Volume, by material and method

SrPtSn (Pnma)
- calculated, r²SCAN+rVV10: 24.02 Å³/atom
- calculated, r2SCAN: 24.39 Å³/atom
- calculated, PBE: 24.92 Å³/atom
- lab: 23.97 Å³/atom (diffraction)

K2WO2(P2O7) (C2/c)
- calculated, r2SCAN: 15.2 Å³/atom
- lab: 15.08 Å³/atom (diffraction)

α-BaB2O4
- calculated, r2SCAN: 14.23 Å³/atom
- calculated, r²SCAN+rVV10: 13.85 Å³/atom
- lab: 14.01 Å³/atom (298 K, diffraction)

Ba6In5N (R-3c)
- calculated, r²SCAN+rVV10: 35.73 Å³/atom
- calculated, PET-OMat-S (machine-learned potential): 37.18 Å³/atom
- calculated, PBE: 36.84 Å³/atom
- lab: 35.98 Å³/atom (293 K, diffraction)

Ce2NBr3 (I41/a)
- calculated, r²SCAN+U: 27.48 Å³/atom
- lab: 26.93 Å³/atom (diffraction)

Ce5Ga3 (I4/mcm)
- calculated, r2SCAN: 26.42 Å³/atom
- lab: 26.94 Å³/atom (diffraction)

C18H10Cl2O2S2 (P21/c)
- calculated, rVV10: 10.94 Å³/atom
- calculated, HSE06+D3: 11.47 Å³/atom
- calculated, r²SCAN+D3(BJ)-ATM: 11.13 Å³/atom
- calculated, r²SCAN+D4: 11.08 Å³/atom
- calculated, LDA: 10.01 Å³/atom
- lab: 11.04 Å³/atom (130 K, diffraction)

4Hb-TaSe2 (P63/mmc)
- calculated, PBE: 23.89 Å³/atom
- calculated, r2SCAN: 23.1 Å³/atom
- calculated, optB88-vdW: 22.29 Å³/atom
- calculated, LDA: 20.42 Å³/atom
- calculated, PBEsol: 21.05 Å³/atom
- lab: 21.67 Å³/atom (diffraction)
- lab: 21.75 Å³/atom (diffraction)